Computed values

When Na2MoBr6 (R-3) is calculated with rVV10, the volume is 28.4 Å³ per atom.
When ordered Hf0.5Ti0.5Nb4 (Cmmm) is calculated with rev-vdW-DF2, the volume is 18.2 Å³ per atom.
When SrCuTeF (P4/nmm) (-1.2% uniaxial strain along [100]) is calculated with LDA, the volume is 19.1 Å³ per atom.
When Mg3Cu2 (P-3m1) is calculated with PET-MAD-S 1.6 (machine-learned potential), the volume is 17.9 Å³ per atom.
When Na2AuCoO4 (Cm) (+0.75% biaxial strain in the (100) plane) is calculated with HSE12s, the volume is 14.3 Å³ per atom.
We ran LDA on ordered AlP0.25As0.25Sb0.5 (P-4m2) and found that its volume is 24.8 Å³ per atom.
When Ga7P5As2 (R3m) is calculated with GAM, the volume is 21.9 Å³ per atom.
Experimentally, ZrS (P4/nmm) has a volume of 19.88 Å³/atom (diffraction). We ran r2SCAN+SOC on ZrS (Cmcm) and found that its volume is 17.7 Å³ per atom.